First-principles data

[vdW-DF-cx] ZrTa₂ in Fd3̄m, No. 227: density of states N(E) averaged over approximately EF ± 0.2 eV = 1.915 states/eV per atom
[PET-OMAD-S (machine-learned potential)] ordered W₀.₂₅Mo₀.₇₅N in P3̄m1, No. 164, -1% isotropic strain within the (0001) plane: volume per atom = 9.7 Å³/atom
[r2SCAN+rVV10] Zn₂InAlO₅ in P6₃/mmc, No. 194, ε_biax = +2% in the (0001) plane, all other strains zero: strain-induced change in total energy = 10.75 meV/atom, mean in-plane stress σ∥ (positive = tensile) = 7.300 GPa
[PET-OMAD-S (machine-learned potential)] PtS2, sheet, on the lattice of PtSe2: lowest zone-center optical phonon frequency (negative if imaginary) = 293.2 cm-1
[vdW-DF-C09] KLaHfBiO₆ in F4̄3m, No. 216: density of states N(E) averaged over approximately EF ± 0.2 eV = 0.214 states/eV per atom
[PBEsol] InGaSbBi in R3m, +1.5% biaxial strain in the (10-10) plane: unit-cell edge length c = 22.74 Å, theoretical density = 6.346 g/cc, average nearest-neighbor distance = 2.765 Å, min. In–1NN distance = 2.846 Å, longest In bond length in the first coordination shell = 2.864 Å, strain perpendicular to the (101̄0) plane = -1.308 %
[PBEsol+D3(BJ)] wurtzite AlN, +1% [0001] uniaxial strain: electron effective mass m* = 0.30 m_e
[PBE] Li₂SrTa₂O₇ in I4/mmm, No. 139, +2.4% isotropic strain within the (001) plane: calculated direct gap Eg,dir = 2.541 eV; vs measured: Li2SrTa2O7 (Cmcm): optical gap = 3.9 eV (roughly, at an unstated temperature, by diffuse reflectance, on a powder)